KInTe₂(1 0 1) surface in #140, slab thickness = 8.3 Å | PBEsol | conduction band minimum below the vacuum level 3.43 eV
CaCd₂P₂(112̄0) surface in #164, slab thickness = 6.5 Å | PBE | conduction band minimum below the vacuum level 4.03 eV
scheelite ZrGeO₄(0 0 1) surface, slab thickness = 7.9 Å | PBEsol | conduction band minimum below the vacuum level 3.62 eV
HfO2 in Pca21, (100) surface, 10.4 Å film | revPBE (remark: doubtful: the cells may differ in a second way, such as a distortion that only some of them made, so their differences needn't come from the stated change) | conduction band minimum below the vacuum level 2.91 eV; vs experiment: HfO2 (phase not stated): electron affinity = 2.5 eV
VOCl in #59, atomically thin sheet, 2-layer | r²SCAN+rVV10 | conduction band minimum below the vacuum level 5.47 eV
Mo₂SeSTe₂, atomically thin sheet | PBE+SOC (remark: doubtful) | conduction band minimum below the vacuum level 3.49 eV
rock-salt RbF(0 0 1) surface in #225, slab thickness = 8.6 Å | HSE06@PBE | conduction band minimum below the vacuum level 0.69 eV
SnGe₂SeTe₂(112̄0) surface in #156, slab thickness = 4.2 Å | PW91 | conduction band minimum below the vacuum level 3.99 eV
alpha-Al2O3 in R-3c, (0001) surface, 6.5 Å film | PBEsol | conduction band minimum below the vacuum level 1.99 eV; vs experiment: Al2O3 (phase not stated): electron affinity = 1.92 eV
BeSnAs₂(112̄0) surface in #160, slab thickness = 4.0 Å | HSE06 | conduction band minimum below the vacuum level 4.18 eV
AlGaAs2 in P-4m2, (100) surface, 18.3 Å film | LDA | conduction band minimum below the vacuum level 4.25 eV
Na3As-type Rb₃Sb(0001) surface, slab thickness = 16.7 Å | revPBE+D3(BJ) | conduction band minimum below the vacuum level 1.63 eV; vs experiment: Rb3Sb (cubic): electron affinity = 1.2 eV (p-type)
HfTiO₄(0 0 1) surface in #13, slab thickness = 10.1 Å | PBEsol | conduction band minimum below the vacuum level 3.85 eV
ZrTiO₄(1 0 0) surface in #119, slab thickness = 7.8 Å | PBEsol | conduction band minimum below the vacuum level 3.80 eV
Ge₂SSe, substitutional aluminum impurity at the germanium site (Al_Ge) (next to 2 S and 1 Se) in a sheet, doped with 25% aluminum | LAK (remark: doubtful) | conduction band minimum below the vacuum level 3.21 eV
In₃Al₂GaN₆(0 1 0) surface in #8, slab thickness = 14.9 Å | r2SCAN | conduction band minimum below the vacuum level 4.18 eV
SnMgO2 in Aem2, sheet, 2 layers | LDA (remark: doubtful: the cell isn't fully relaxed) | conduction band minimum below the vacuum level 3.99 eV
hexagonal GaP(101̄0) surface, slab thickness = 13.3 Å | PBEsol | conduction band minimum below the vacuum level 3.96 eV; vs experiment: GaP (F-43m): electron affinity = 3.8 eV
MoSeTe in #12, atomically thin sheet, 1 monolayer | HSE06@PBE | conduction band minimum below the vacuum level 3.50 eV
In₂GaP₃(1 0 0) surface in #119, slab thickness = 4.0 Å | PBEsol | conduction band minimum below the vacuum level 3.87 eV
GeSi3 in R3m, (11-20) surface, 9.7 Å film, hydrogen-capped | PBEsol | conduction band minimum below the vacuum level 3.65 eV
ferroelectric LiNbO₃(112̄0) surface, slab thickness = 7.7 Å | PBEsol | conduction band minimum below the vacuum level 4.32 eV; vs experiment: LiNbO3 (R3c): electron affinity = 1.5 eV
Zr₂IrAuSn₂(112̄0) surface in #160, slab thickness = 9.0 Å | HSE06 | conduction band minimum below the vacuum level 4.09 eV
KCaCO₃F, slab cut parallel to the (112̄0) plane, approx. thickness 8 Å, Se instead of the outermost O | r²SCAN+rVV10 | conduction band minimum below the vacuum level 2.04 eV